Calculated properties

According to r2SCAN, Na2Sb(AsF6)F6 in #148 has an ε(0) of 4.
According to r2SCAN+rVV10, monoclinic sodium antimony disulfide has an ε(0) of 23.
Experimentally, BiTaO4 (phase not stated) has a static permittivity of 43.5 (ceramic, microwave frequency). According to r2SCAN, BiTaO4 in Pnna has an ε(0) of 58.
At the r2SCAN level, hafnium carbodiimide (Hf(CN2)2) in #15 shows an ε(0) of 11.
At the r2SCAN level, Pb(SCN)Cl in #2 shows an ε(0) of 19.
At the r2SCAN+rVV10 level, Cs2SiP2 in Ibam shows an ε(0) of 9.
At the r2SCAN level, Sr3B2N4 in #221 shows an ε(0) of 14.
According to r2SCAN, LuBeF5 in #62 has an ε(0) of 6.
According to r2SCAN+rVV10, TlLaSnCl6 in #143 has an ε(0) of 19.
According to r2SCAN, Li2PbSiO4 in #31 has an ε(0) of 15.
According to r2SCAN, Mg4BeSi10O25 in Cc has an ε(0) of 5.
Experimentally, SrWO4 (I41/a) has a static permittivity of 8.1 (scheelite, ceramic, at microwave frequency). At the r2SCAN level, scheelite strontium tungstate shows an ε(0) of 9.
According to r2SCAN, Li2SrSiS4 in #121 has an ε(0) of 9.
According to r2SCAN+rVV10, K2Na(BF4)3 in P212121 has an ε(0) of 4.
At the r2SCAN level, zircon-type thorium germanate shows an ε(0) of 14.
At the r2SCAN level, lead bismuth oxyiodide (PbBiO2I) in #107 shows an ε(0) of 32.
At the r2SCAN+rVV10 level, TaO2(ClO2) in P21 shows an ε(0) of 28.
Measurements on LaTaON2 (alloy, C2/m) find a static permittivity of 200. At the r2SCAN level, LaTaON2 in Cc shows an ε(0) of 97.
According to r2SCAN, Cs2NaInF6 in Fm-3m has an ε(0) of 6.
At the r2SCAN level, LiLuO2 in #62 shows an ε(0) of 14.
According to r2SCAN, Rb5Lu3F14 in #128 has an ε(0) of 10.
In the lab, Ba(N3)2 (P21/m) shows a static permittivity of 7.7. At the HSE06 level, barium azide (Ba(N3)2) in #12 shows an ε(0) of 7.
At the r2SCAN+rVV10 level, KLiBe2F6 in #79 shows an ε(0) of 4.
According to r2SCAN, NaSrN in #129 has an ε(0) of 86.